Formula  Symmetry  Functional  Remark  ΔEf [eV atom⁻¹]  experiment
ZrHf2C3  P-3m1  DFT-PBEsol  -  -1.00  -
YPtP  F-43m  DFT (r2SCAN)  -  -1.20  -
Ni2Si  I4/mmm  MACE-MPA-0 (machine-learned potential)  doubtful  -0.40  Ni2Si (Pnma): formation enthalpy -141 kJ/mol (thermochemical value of Oelsen and Samson-Himmelstjerna)
ZnSiN2  P3m1  PET-OMAD-S+D3(BJ) (machine-learned potential)  -  -0.69  -
LiMgAgSn  F-43m  DFT (LDA)  -  -0.32  -
Rb4BrF3  Pm-3m  DFT-PBEsol  -  -2.32  -
W3Ag  Pm-3m  DFT (r2SCAN)  -  0.58  -
B2 TiRu  Pm-3m  optB88-vdW  -  -0.78  formation enthalpy -154 kJ/mol, or -0.798 eV per atom (by calorimetry)